| formula | symmetry | functional | result | measured |
|---|---|---|---|---|
| Rb2KNa3As2 | Pn-3m, no. 224 | DFT-r2SCAN | energy of formation -0.4 eV per atom | - |
| NaCaAu | F-43m, no. 216 | DFT-r2SCAN | calculated band gap 0.0 eV | - |
| K2ZnS2 | Ibam, no. 72 | DFT-r2SCAN | energy of formation -1.3 eV per atom | - |
| KZnAs | P63/mmc, no. 194 | r2SCANh | volume 26 Å³ per atom | volume = 26.43 Å³/atom (diffraction) |